Simulation summary

formula, space group, case, functional, remark, result, experiment
Pu4SeS3, Pm-3m, "neutral Se vacancy, 32-atom cell", HSE06 hybrid DFT, -, total magnetic moment per cell 96.7 Bohr magnetons; largest local magnetic moment (spin contribution) 5.215 Bohr magnetons, -
Li2SnF6, P42/mnm, "neutral H interstitial, 36-atom cell, from the pure elements", r2SCAN meta-GGA, -, energy of formation 2.17 eV, -
rhombohedral Ga2InLa4, R-3m, "point defect Mg_In, 1 out of 4", HSE06 hybrid DFT, -, ΔE_sub 0.58 eV, -
Y3Pd3Zn2Cd, Amm2, -, AM05, -, D(E) averaged from about 0.4 eV below to about 0.4 eV above E_F 0.670 states/eV per atom, -
hexagonal BaSi4O9, P-6c2, "point defect Sb_Si (6-fold site), 1 out of 8", r2SCAN meta-GGA, -, cell parameter a 6.663 Å; c-axis lattice parameter 9.721 Å; average of the 6 shortest interatomic distances from the doping site 2.101 Å; lattice volume change on a per-atom basis 8.478 %, -
cubic SnCoMn2, F-43m, -, r2SCAN meta-GGA, "doubtful: the run may have ended in a false, metastable or unconverged electronic or spin state", cell parameter a 6.204 Å, "a = 6.059 Å (polycrystal, powder XRD)"
trigonal ZnRhTi, P-3m1, -, HSE06 hybrid DFT, doubtful: it includes the strain energy of another functional's geometry, ΔH_f -0.72 eV atom⁻¹, -
rhombohedral FeBiO3, R3c, "point defect Re_Fe, 1 out of 8", r2SCAN meta-GGA, -, ΔE_sub 1.63 eV, -
trigonal BiAlCsH, P3m1, -, r2SCAN meta-GGA, -, volume 30.4 Å3/atom, -
AlAsSiS, -, sheet, r2SCAN meta-GGA, doubtful, electron affinity (EA) 3.90 eV, -
tetragonal Nb2S, P4/nmm, -, r2SCAN+D3(BJ), -, cell parameter a 3.329 Å; c-axis lattice parameter 9.141 Å; D_calc 7.142 g/cc; mean NN distance 2.566 Å; average distance between S and its 5 nearest neighbours 2.549 Å, -
trigonal ordered MoVS1.5Se2.5, P3m1, "point defect Fe_V (next to 6 Se), 1 out of 6", rev-vdW-DF2, -, D(E) averaged from about 0.4 eV below to about 0.4 eV above E_F 0.317 states/eV per atom; spin polarization around the Fermi energy -12.12 %; total magnetic moment per cell 2.098 Bohr magnetons; largest local magnetic moment (spin contribution) 0.669 Bohr magnetons, -
monoclinic Pb2SrO2Cl2, C2/m, "2D form, 3 monolayers", r2SCAN meta-GGA, -, electron affinity (EA) 3.18 eV, -
tetragonal GaNi4Ir2Si, P-4m2, -, r2SCAN meta-GGA, -, D(E) averaged from about 0.4 eV below to about 0.4 eV above E_F 0.731 states/eV per atom; spin polarization around the Fermi energy -50.30 %; largest local magnetic moment (spin contribution) 0.818 Bohr magnetons, -
LuBiO4, P2/c, "(001) surface, 10.8 Å film", DFT (PBEsol), -, mean NN distance 2.072 Å; geometric slab thickness excluding atomic radii 10.43 Å; shortest interatomic distance 2.003 Å, -
monoclinic NbTa4Hf3C8, P2/m, "point defect Sc_Ta (site 1 of 3), 1 out of 8", r2SCAN+SOC, -, D(E) averaged from about 0.4 eV below to about 0.4 eV above E_F 0.241 states/eV per atom, -
tetragonal Sc4GeSe3, I4/mmm, "point defect V_Ge^0, 32 atoms/cell", r2SCAN+D3(BJ), -, D(E) averaged from about 0.4 eV below to about 0.4 eV above E_F 0.501 states/eV per atom, -
tetragonal Al2Ag2Co, I4mm, -, DFT (PBEsol), -, D(E) averaged from about 0.2 eV below to about 0.2 eV above E_F 0.484 states/eV per atom; spin polarization around the Fermi energy 5.35 %; G_H 38.00 GPa; Hill Young's modulus E_H 103.6 GPa; c11 157.2 GPa; c12 102.7 GPa, -
rhombohedral V2NbC2(11-20) surface, R-3m, thickness t = 7.5 Å, HSE03, doubtful, WF 3.51 eV, -
tetragonal ordered Hf0.8Ti0.2N(100) surface, I4/m, thickness t = 7.0 Å, r2SCAN meta-GGA, -, mean NN distance 2.115 Å; geometric slab thickness excluding atomic radii 6.365 Å; shortest interatomic distance 2.066 Å, -
hexagonal ZnTe, P6422, "point defect Si_Zn, x_Si = 8.33%", HSE06 hybrid DFT, -, calculated widest gap in the density of states around E_F 1.008 eV; calculated electronic gap between occupied and empty levels 1.008 eV, "undoped ZnTe (zincblende, F-43m): band gap 2.28 eV (300 K)"
tetragonal BiInMg14, P4/mmm, "point defect Bi_Mg^0 (site 3 of 5), 32 atoms/cell", AM05, -, D(E) averaged from about 0.4 eV below to about 0.4 eV above E_F 0.424 states/eV per atom, -
triclinic Zr5HfS2Se10, P1, -, HSE06+D3, -, calculated energy band gap 1.15 eV, -
rhombohedral TlVF2, R-3m, -, DFT (PBEsol), -, ΔH_f -1.61 eV atom⁻¹, -
orthorhombic RbCsTe3, Cmc21, -, r2SCAN meta-GGA, -, electron band mass 0.46 mₑ, -
GdH2O2Cl, P21/m, "neutral Gd vacancy, 24-atom cell", r2SCAN meta-GGA, -, total magnetic moment per cell 22 Bohr magnetons; largest local magnetic moment (spin contribution) 6.929 Bohr magnetons, -
ZrNb5N6, P-6m2, "neutral Zr vacancy, 48-atom cell", r2SCAN meta-GGA, -, mean outward displacement of first-shell atoms from the defect site 0.029 Å; largest host-atom relaxation distance 0.062 Å, -
trigonal In3NiY3Si2, P31m, -, HSE06 hybrid DFT, -, D(E) averaged from about 0.4 eV below to about 0.4 eV above E_F 0.404 states/eV per atom, -
rhombohedral AuLiH2(11-20) surface, R-3m, thickness t = 11.0 Å, mBEEF, -, valence band maximum below the vacuum level 5.11 eV, -
diamond (C), -, -, DFT (PBEsol), -, longitudinal acoustic velocity (polycrystalline average) 18.03 km s⁻¹; transverse sound velocity v_t of the polycrystalline aggregate 12.19 km s⁻¹; elastic Debye temperature θ_D 2231 K, "longitudinal speed of sound 18.108 km/s (cubic, 298 K, quasi-isotropic), transverse speed of sound 12.31 km/s (cubic, 298 K, quasi-isotropic), Debye temperature 2230 K (diamond, limit as T approaches 0 K)"
tetragonal SnLaSe(100) surface, I4/mmm, thickness t = 6.3 Å, r2SCAN meta-GGA, -, D(E) averaged from about 0.2 eV below to about 0.2 eV above E_F 0.534 states/eV per atom, -
La2PTe, R3m, "(11-20) surface, 8.5 Å film", PET-OMat-S (machine-learned potential), -, specific surface energy 0.85 J/m^2, -